Calculated properties

GaSb, ε<sub>biax</sub> = +1.5% in the (110) plane by PET-OMAD-S (machine-learned potential) -> cell volume per atom 29.1 Å³ per atom
ZnO, ε<sub>biax</sub> = +3.6% in the (0001) plane by SCAN -> computed band gap E<sub>g</sub> 1.19 eV; vs experimental value: unstrained ZnO (adamantine, P63mc): band gap 3.3 eV (300 K)
hexagonal InCu<sub>2</sub>Sn in P-6m2, fixed AgCu<sub>2</sub>Sn cell by DFT-PBEsol -> ab-plane electron-phonon resistivity at 300 K 4.908 μΩ-cm, phonon-limited electrical resistivity ρ<sub>c</sub> at 300 K 7.182 μΩ-cm, electron-phonon coupling constant λ 0.346, electron mean free path (EMFP) at 300 K 16.39 nm
tetragonal TiRuCN in P4/mmm, fixed TiHfCN cell by DFT-PBEsol -> DOS near E<sub>F</sub> (about ±0.2 eV) 0.855 states/eV per atom, Fermi velocity averaged over the Fermi surface 2.944 10⁵ m/s, spin polarisation in the vicinity of the Fermi level -32.34 %, largest atomic spin magnetic moment 0.823 μB
trigonal K<sub>2</sub>PtC<sub>2</sub> in P-3m1 by PET-OMAD-S (machine-learned potential) -> K<sub>0</sub> 43 GPa
CoCuAl2 in Fm-3m by DFT-r2SCAN -> Θ<sub>D</sub> (elastic) 509.5 K
rhombohedral TiTaC<sub>2</sub> in R-3m by DFT-r2SCAN -> cell volume per atom 10.6 Å³ per atom
cubic CaAuBi by r2SCAN+D3(BJ) -> DOS near E<sub>F</sub> (about ±0.2 eV) 0.093 states/eV per atom
tetragonal MoTaW<sub>2</sub> in P4mm, fixed TiTaW<sub>2</sub> cell by DFT-PBEsol (remark: doubtful) -> ab-plane electron-phonon resistivity at 300 K 4.134 μΩ-cm, phonon-limited electrical resistivity ρ<sub>c</sub> at 300 K 4.425 μΩ-cm, electron-phonon coupling constant λ 0.209, electron mean free path (EMFP) at 300 K 21.91 nm
cubic BeTe in F-43m, ε<sub>biax</sub> = +1.2% in the (110) plane by DFT-PBEsol -> computed band gap E<sub>g</sub> 1.77 eV; vs experimental value: unstrained BeTe (F-43m): band gap 2.8 eV (indirect)
CdSb2O6 in P-31m by PET-OMat-S (machine-learned potential) -> cell volume per atom 13.5 Å³ per atom
hexagonal RuVN<sub>2</sub> in P-6m2, fixed TaVN<sub>2</sub> cell by DFT-PBEsol -> computed band gap E<sub>g</sub> 0.00 eV
Ag2CuAl in I-4m2 by EAM (force field) -> Voigt–Reuss–Hill shear modulus 37.75 GPa, isotropic Young's modulus in the Voigt–Reuss–Hill (VRH) scheme 102.8 GPa, elastic stiffness c11 151.9 GPa, elastic stiffness c12 111.9 GPa, elastic stiffness c13 107.1 GPa, elastic stiffness c33 154.3 GPa
trigonal Ga<sub>3</sub>P<sub>2</sub>Sb in P3m1 by vdW-DF2 -> cell volume per atom 26.2 Å³ per atom
gamma-MoC in P-6m2 by WC -> DOS near E<sub>F</sub> (about ±0.2 eV) 0.213 states/eV per atom, Fermi velocity averaged over the Fermi surface 5.635 10⁵ m/s
tetragonal BAsO<sub>4</sub> in I-4, fixed BPO<sub>4</sub> cell by DFT-r2SCAN (remark: doubtful) -> direction-averaged hole mass m<sub>h</sub> (harmonic mean) 2.265 m_0
alpha-Sn in Fd-3m, -2% uniaxial strain along [111] by GFN1-xTB (tight binding) -> softest optical mode frequency at q = 0 (negative if unstable) 215.8 cm-1
tetragonal ZrCO<sub>4</sub> in I4<sub>1</sub>/amd by DFT-r2SCAN (remark: doubtful) -> CBM effective mass 3.79 m_0
tetragonal Ga<sub>2</sub>AlP<sub>2</sub>N in I-4m2 by DFT (LDA) -> S-wave velocity of the polycrystalline material 3.794 km/s, Θ<sub>D</sub> (elastic) 491.8 K
cubic NiCu<sub>2</sub>Pt in F-43m by MACE-MPA-0 (machine-learned potential) -> formation energy from the elements -0.02 eV/atom
cubic perovskite CsHgF3 in Pm-3m by DFT-PBEsol (remark: doubtful) -> direction-averaged hole mass m<sub>h</sub> (harmonic mean) 0.847 m_0
Na2LiSb in P63mc by BLYP+D3(BJ) -> cell volume per atom 22.4 Å³ per atom
wurtzite BN, ε<sub>biax</sub> = +0.8% in the (11-20) plane by mBJ -> computed minimum vertical band gap 9.620 eV; vs experimental value: BN (hexagonal layered, P63/mmc): smallest direct gap 6.36 eV (film, 300 K, photocurrent excitation spectroscopy)
Ag in Fm-3m, +1.5% shear strain between [110] and [001] by DFT-r2SCAN -> bulk resistivity at room temperature 1.8 μΩ-cm; vs experimental value: unstrained Ag (Fm-3m): resistivity 1.61 μΩ cm (bulk)
trigonal TiNbSi in P3m1 by DFT-PBEsol -> DOS near E<sub>F</sub> (about ±0.2 eV) 0.739 states/eV per atom, Fermi velocity averaged over the Fermi surface 3.782 10⁵ m/s, elastic stiffness c11 157.9 GPa, elastic stiffness c12 94.42 GPa, elastic stiffness c13 131.3 GPa, elastic stiffness c33 209.6 GPa
geikielite (MgTiO<sub>3</sub>) by DFT-PBEsol (remark: doubtful) -> direction-averaged hole mass m<sub>h</sub> (harmonic mean) 2.228 m_0
wurtzite BP by DFT (LDA) -> cell volume per atom 11.4 Å³ per atom; vs experimental value: BP (F-43m): volume 11.77 Å³/atom (diffraction)
Cu3Au-type Ag<sub>3</sub>Au, fixed Ag<sub>3</sub>In cell by DFT-PBEsol -> DOS near E<sub>F</sub> (about ±0.2 eV) 0.275 states/eV per atom, Fermi velocity averaged over the Fermi surface 10.49 10⁵ m/s
hexagonal close-packed Zn, at p = 15 GPa by BLYP -> DOS near E<sub>F</sub> (about ±0.2 eV) 0.178 states/eV per atom, Fermi velocity averaged over the Fermi surface 14.60 10⁵ m/s, Drude plasma energy ħω_p averaged over directions 9.277 eV, in-plane Drude plasma frequency 8.654 eV, ħω_p,c 10.41 eV, bulk resistivity × MFP, directional mean 9.145 10⁻¹⁶ Ω m²; vs experimental value: Zn (P63/mmc) at ambient pressure: plasma energy 10 eV, plasma energy 10.01 eV
tetragonal LiBO<sub>2</sub> in I-42d, ε<sub>biax</sub> = +0.75% in the (001) plane by DFT-PBEsol -> K<sub>0</sub> 159 GPa
anti-CdI2-type Ti2O in P-3m1 by DFT-PBEsol -> unit-cell parameter a 2.953 angstrom, c-axis length 4.723 angstrom, mass per unit volume 5.201 g/cm3, mean nearest-neighbour distance 2.108 angstrom; vs experimental value: a = 2.96 Å (anti-CdI2 type, 298 K), density 5 g/cm³ (hexagonal, X-ray density)
B2 CoAl in Pm-3m by DFT-PBEsol -> mass per unit volume 6.343 g/cm3, mean nearest-neighbour distance 2.445 angstrom, unit-cell parameter a 2.823 angstrom, avg. NN distance at the Co site (8 neighbors) 2.445 angstrom; vs experimental value: density 6.14 g/cm³ (B2, from lattice parameters), a = 2.85 Å (CsCl type)